HSE12 run on germanium dioxide (100) in Pnma, 7.2 Å film finished: computed smallest direct gap = 4.840 eV [measured: bulk GeO2 (rutile, P42/mnm): band gap 4.68 eV (10 K, optical absorption)]
PET-MAD-S 1.6 (machine-learned potential) run on Hf5Ti3Ru2 in P1 finished: bulk modulus = 119 GPa
PBEsol run on IrRhPd (10-11) in P-3m1, 9.2 Å film finished: work function = 5.29 eV
r2SCAN run on delta′-dititanium nitride, fluorine substitutional on nitrogen, 1 in 10 finished: substitution energy = 1.09 eV
r2SCAN run on MgZn5S5Te in P3m1, neutral Zn vacancy (site 2 of 5), 48-atom cell (remark: doubtful) finished: net spin moment of the cell = 0.222 μB, largest spin moment on one atom = 0.097 μB
r2SCAN run on chalcopyrite CuInS2 in I-42d, Fe substituting for In, 1 in 8 finished: net spin moment of the cell = 5 μB, largest spin moment on one atom = 3.617 μB
MACE-MPA-0 (machine-learned potential) run on NbW2ReSe8 in Imm2, neutral rhenium-on-selenium antisite defect (site 1 of 4), 24-atom cell, from the pure elements (remark: doubtful: it includes the strain energy of another functional's geometry) finished: defect formation energy = 4.77 eV
PBEsol run on Ti4ZnAl11 in P4mm, cadmium substitutional on aluminum (site 4 of 7), 4.55% Cd finished: density of states within about 0.4 eV of the Fermi level = 0.402 states/eV per atom
PBEsol run on TlSe-type KInS2 in I4/mcm finished: bulk modulus = 26 GPa
r2SCAN+D3(BJ) run on CsRbAuCl (11-20) in R3m, 12.0 Å film finished: electron affinity = 1.57 eV
HSE06 run on IrRhCoAl3 in P4mm (remark: doubtful: it includes the strain energy of another functional's geometry) finished: energy of formation = -1.04 eV per atom
r2SCAN run on HfSi3O8 in Immm finished: density = 6.014 g/cm³, mean distance to the nearest neighbour = 1.804 Å, lattice constant a = 5.682 Å, lattice constant b = 6.021 Å, lattice constant c = 6.308 Å, mean distance from Hf to its 6 nearest neighbours = 2.010 Å
r2SCAN run on wurtzite-stannite copper cadmium germanium selenide (010), 13.7 Å film finished: ionization potential = 5.12 eV
r2SCAN run on CaPdPtGe2 in P4/nmm finished: density of states within about 0.2 eV of the Fermi level = 0.417 states/eV per atom
LDA run on Ti3Ta2Ru4Co (110) in P4mm, 8.6 Å film finished: density of states within about 0.2 eV of the Fermi level = 0.749 states/eV per atom
HSE06 run on NiAu2Ga2 in P3m1 finished: density of states within about 0.4 eV of the Fermi level = 0.318 states/eV per atom